Simulation summary

According to RPBE, a sheet of MnBiAlTe4 has a largest spin moment on one atom of 4.084 μB.
At the DFT-PBE level, Zr<sub>10</sub>Cr<sub>3</sub>Ge (No. 40) shows a largest spin moment on one atom of 1.780 μB.
At the vdW-DF level, Hf<sub>2</sub>ZrVO<sub>8</sub> (No. 65) ((001) in-plane biaxial strain of -3.6%) shows a largest spin moment on one atom of 0.978 μB, an energy relative to the unstrained cell of 32.47 meV/atom and a mean in-plane stress, positive in tension of -12.58 GPa.
At the PBE+U level, Ba<sub>2</sub>NiVO<sub>6</sub> (No. 225) shows a largest spin moment on one atom of 1.750 μB.
At the DFT-PBE level, CaMnAsBi (I4/mmm) (+3% biaxial strain in the (001) plane) shows a largest spin moment on one atom of 3.605 μB, an energy relative to the unstrained cell of 14.62 meV/atom and a mean in-plane stress, positive in tension of 3.099 GPa.
At the DFT (LDA) level, ScBiMn<sub>2</sub>O<sub>6</sub> (No. 146) (+3.6% uniaxial deformation along [0001], cell otherwise fixed) shows a largest spin moment on one atom of 4.320 μB.
At the DFT-r2SCAN level, NaNiHf<sub>2</sub>F<sub>11</sub> (No. 12) shows a largest spin moment on one atom of 1.800 μB.
According to DFT-PBEsol, Cs<sub>4</sub>CdNi<sub>3</sub>F<sub>12</sub> (No. 166) has a largest spin moment on one atom of 1.672 μB.
At the DFT-PBEsol level, CrVO4-type PVO<sub>4</sub> (collinear AFM, moments changing sign from one (001) plane to the next) shows a largest spin moment on one atom of 1.755 μB and an energy relative to the ferromagnetic start of -36.45 meV per V atom. When PVO4 (Cmcm) is measured, the ordered moment is 0.8 μB (for V, 2 K, neutron powder diffraction).
According to PBE+U, Ba<sub>4</sub>NbV<sub>6</sub>O<sub>16</sub> (No. 217) has a largest spin moment on one atom of 1.770 μB.
At the DFT-PBE level, PbFe2SnO6 (R3) shows a largest spin moment on one atom of 3.931 μB.
According to DFT-r2SCAN, V<sub>6</sub>PbO<sub>15</sub> (No. 8) has a largest spin moment on one atom of 0.860 μB.